First-principles data

Co₂FePd₆ (space group P3̄1m)
functional: r2SCAN
net magnetic moment: 1.03 μB/atom

CaNaO₄P (space group Pnma)
functional: r2SCAN
formation energy: -2.89 eV/atom
expt.: CaNaO4P (beta, orthorhombic low-temperature phase, Pna21): formation enthalpy = -2018 kJ/mol (powder, 298.15 K, acid-solution calorimetry in 5 N HCl)

Sc5Hf2Ta3Os10 (space group Immm)
functional: r2SCAN
net magnetic moment: 0.00 μB/atom

Al₈MoW₃Zn₄ (space group P2₁/m)
functional: r2SCAN+D4
density: 8.06 g/cm³
energy above competing phases: 35 meV/atom
states at Fermi level: 0.11 per eV per atom

ZnBeS2 (space group I-42d)
functional: HSE06 with spin-orbit coupling where it matters, at 300 K
density-of-states mass of the holes in HSE06: 1.20 mₑ

Hf₂Ni₃Pd₃ (space group P3m1)
functional: r2SCAN
net magnetic moment: 0.00 μB/atom

FeGe₂NiO₁₂Sr₄ (space group P4/mmm), (210) facet
functional: r2SCAN
surface energy: 1.17 J/m2

In₃Ni (space group P3̄m1), (0001) facet, non-spin-polarized
functional: RPBE
surface energy: 0.52 J/m2